Calculated properties

Q: What does MACE-MPA-0 (machine-learned potential) give for magnesium hafnium titanium oxide (Mg2HfTiO6) (P4/mmm)?
A: The volume per atom is 12.6 Å³/atom.

Q: What does DFT (PBEsol) give for indium aluminum phosphide (In5AlP6) (P-4m2) (at 1.5 GPa)?
A: The volume per atom is 24.0 Å³/atom.

Q: What does EAM (force field) give for Co5Pt2Cu (P3m1) (+1% biaxial strain in the (0001) plane)?
A: The volume per atom is 12.2 Å³/atom.

Task: estimate the PET-OMat-S (machine-learned potential) result for InGa5P6 (P3m1).
Answer: volume per atom 21.8 Å³/atom

Q: What does DFT (PBEsol) give for Ga2NP (P3m1)?
A: The volume per atom is 15.5 Å³/atom.

When Al (Fm-3m) at ambient pressure is measured, the volume is 16.41 Å³/atom (diffraction).
Task: estimate the DFT (PBEsol) result for hcp Al (P63/mmc) (at 4.5 GPa).
Answer: volume per atom 15.6 Å³/atom

Q: What does DFT-LDA give for Al3Ga3P4As2 (Pmm2)?
A: The volume per atom is 20.7 Å³/atom.

Task: estimate the DFT (PBE) result for Ta4InAlC2 (P-6m2).
Answer: volume per atom 15.1 Å³/atom

Task: estimate the PET-OMat-S (machine-learned potential) result for Cd5Hg3Te8 (Pm) (Pm order with 54% unlike pairs).
Answer: volume per atom 36.6 Å³/atom

Task: estimate the DFT (PBEsol) result for zirconium niobium molybdenum nitride (ZrNb2MoN4) (P2/m) (+1.6% uniaxial strain along [010]).
Answer: volume per atom 10.8 Å³/atom

Task: estimate the DFT (PBEsol) result for Sn2GeSi (Pmm2).
Answer: volume per atom 27.6 Å³/atom

In the lab, unstrained AlCu (C2/m) shows a volume of 14.03 Å³/atom (diffraction).
Task: estimate the r2SCAN meta-GGA result for AlCu (P-6m2) (-1% uniaxial strain along [1-100]).
Answer: volume per atom 13.2 Å³/atom

Task: estimate the DFT-LDA result for HgAu2SiTe4 (I-42m).
Answer: volume per atom 29.7 Å³/atom

Task: estimate the DFT (PBEsol) result for indium gallium aluminum nitride (InGaAlN3) (P3m1).
Answer: volume per atom 12.4 Å³/atom

Q: What does DFT (PBEsol) give for nickel hydride (NiH) (P42/mmc)?
A: The volume per atom is 6.8 Å³/atom.

Task: estimate the DFT (PBE) result for FeSrNS2 (P4/mmm).
Answer: volume per atom 17.1 Å³/atom

Experiment gives KSnF3 (P-1) a volume of 19.00 Å³/atom (293 K, diffraction).
Task: estimate the DFT (PBEsol) result for potassium tin fluoride (KSnF3) (Pm-3m).
Answer: volume per atom 20.1 Å³/atom

Task: estimate the DFT (PBE) result for gadolinium indium nitride (GdInN2) (R-3m) (+1% biaxial strain in the (0001) plane).
Answer: volume per atom 14.4 Å³/atom

Task: estimate the DFT (PBEsol) result for tantalum niobium vanadium nitride (Ta2Nb2VN5) (Imm2) (at 6 GPa).
Answer: volume per atom 10.0 Å³/atom

Q: What does DFT (PBEsol) give for IrCoGe2 (P21)?
A: The volume per atom is 13.4 Å³/atom.

Task: estimate the PBE+U result for lanthanum iron oxide (LaFe7O12) (Im-3).
Answer: volume per atom 10.9 Å³/atom

Task: estimate the DFT-LDA result for bismuth cobalt sulfide (BiCoS3) (P4mm) (-2% uniaxial strain along [001]).
Answer: volume per atom 18.8 Å³/atom

Q: What does DFT (PBE) give for titanium cobalt germanide (TiCoGe) (P-62m) (+1.2% biaxial strain in the (11-20) plane)?
A: The volume per atom is 13.9 Å³/atom.

Experimentally, InN (P63mc) has a volume of 15.39 Å³/atom (diffraction).
Q: What does PBE+D3 give for w-InN?
A: The volume per atom is 16.2 Å³/atom.